Simulation summary

compound & space group & experiment & functional & result \\
\hline
Fe4GaAl3 & Pmmm & - & r2SCAN & magnetic moment per atom 0.00 μB/atom \\
Nd6IrTe5 & C2/m & - & r2SCAN+rVV10 & ΔEf -1.58 eV atom⁻¹ \\
V5Mn4Fe2 & I4/mmm & - & r2SCAN & ΔEf -0.20 eV atom⁻¹ \\
Ag2ZnSnTe2S2 & Fmm2 & - & HSE06 & computed minimum direct band gap 0.31 eV; computed band gap including spin-orbit coupling 0.23 eV \\
Sc6Ta3C6S2Br & P-3m1 & - & r2SCAN & magnetic moment per atom 0.00 μB/atom \\
Lu2Si2O7 & C2/m & volume = 12.51 Å³/atom (293 K, diffraction) & r2SCAN+rVV10 & V/N 12.5 Å3/atom \\
SiSeS & P21/c & - & DD-RSH-CAM with spin-orbit coupling & computed energy gap 4.11 eV \\
In2Zr8N9 & R-3m & - & PBEsol & V/N 13.3 Å3/atom \\
Mn2Co3Si & Cmmm & - & r2SCAN & modulus of elasticity in shear 123 GPa; Young's modulus E 310 GPa \\
Li4Ca3Ge2N6 & C2/m & - & r2SCAN+rVV10 & density ρ 3.60 g/cm3; energy relative to competing phases -32 meV/atom; cohesive energy 4.21 eV atom⁻¹ \\
ordered TlIn0.75Al0.25S2 & P63/mmc & - & r2SCAN+rVV10 & ΔEf -0.76 eV atom⁻¹ \\
α-AgVO3 & - & - & r2SCAN & modulus of elasticity in shear 10 GPa; Young's modulus E 27 GPa \\